Compound & Symmetry & Case & measured & Theory & Calculated direct gap Eg,dir [eV] \\
\hline
tetragonal barium peroxide & - & sheared by +4.5% between the [110] and [001] axes & - & HSE06@PBE & 3.949 \\
c-boron phosphide & - & sheared by +3.38% between the [110] and [001] axes & BP (F-43m): smallest direct gap = 4.25 eV (film, photo- and electroreflectance) & PBE+D4 & 2.980 \\
GeSi3 & P-4m2, No. 115 & (110) in-plane biaxial strain of +2.4% & - & PBE & 0.644 \\
zinc-blende ZnS & F-43m, No. 216 & uniaxial strain ∥ [111]: +1%, transverse dimensions constant & unstrained ZnS (sphalerite, F-43m): band gap = 3.6 eV & GW (G0W0@PBE) & 3.296 \\
ScGaPAs & R3m, No. 160 & - & - & PBEsol0 & 2.561 \\
Li2SiO3 & Cmc21 & - & - & HSE06 & 7.421 \\
PbTiO3 & P4mm & at 12 GPa & - & HSEsol & 2.672 \\
2H-silicon carbide & - & - & SiC (cubic, F-43m): smallest direct gap = 6.0 eV (300 K) & GFN1-xTB (tight binding) & 4.218 \\
zinc-blende magnesium sulfide & - & - & - & PBE+U & 3.492 \\
rock-salt strontium sulfide & - & - & smallest direct gap = 4.83 eV (NaCl structure, 2 K, at X) & GW (G0W0@PBE) & 4.410 \\
rhombohedral LaOF & R-3m & - & - & HSE06@PBE & 6.587 \\
SnSi7 (tin silicide) & P-4m2, No. 115 & - & - & HSE06@PBE & 0.851 \\
zinc-blende cadmium sulphide & - & (110) in-plane biaxial strain of +0.75% & unstrained CdS (sphalerite, F-43m): band gap = 2.42 eV (298 K) & HSE06@PBE & 1.981 \\
zinc-blende aluminum phosphide & F-43m, No. 216 & +2% uniaxial deformation along [111] & unstrained AlP (zincblende, F-43m): smallest direct gap = 3.63 eV (at zone centre, extrapolated to 0 K) & B3LYP & 4.401 \\
antifluorite rubidium sulfide & Fm-3m, No. 225 & under an applied pressure of 8 GPa & - & LDA & 2.820 \\
K4BeSb2 (potassium beryllium antimonide) & R-3m, No. 166 & - & - & LDA & 0.957 \\
wurtzite GaN & P63mc & at 6 GPa & GaN (wurtzite, P63mc) at ambient pressure: band gap = 3.4 eV (optical) & GW (G0W0@PBE) & 3.306 \\
2H-tin disulfide & - & under an applied pressure of 1 GPa & SnS2 (CdI2 type, P-3m1) at ambient pressure: smallest direct gap = 2.88 eV (single crystal, forbidden direct transitions, optical absorption) & HSE06 & 2.590 \\
hexagonal lanthana & - & - & La2O3 (C-form, Ia-3): optical gap = 5.6 eV (film, onset of strong absorption, UV absorption edge) & HSE06@PBE & 5.780 \\
magnesium silicide & Fm-3m, No. 225 & +3% uniaxial deformation along [001] & unstrained Mg2Si (Fm-3m): smallest direct gap = 2.17 eV (roughly, at 77 K, by reflectivity) & HSE06 & 2.403 \\
TiSiC2 & R3m, No. 160 & (0001) in-plane biaxial strain of -0.75% & - & PW91 & 1.375 \\
SnO2 & P-3m1 & - & SnO2 (rutile, P42/mnm): band gap = 3.5 eV & HSE06@PBE & 3.392 \\
wurtzite indium nitride & P63mc, No. 186 & biaxially strained by -2.4% in the (0001) plane, cell otherwise fixed & unstrained InN (P63mc): band gap = 0.7 eV (approximate) & HSE06+D3(BJ) & 0.839 \\
Al2BAs3 & I-4m2, No. 119 & - & - & PBEsol & 0.823 \\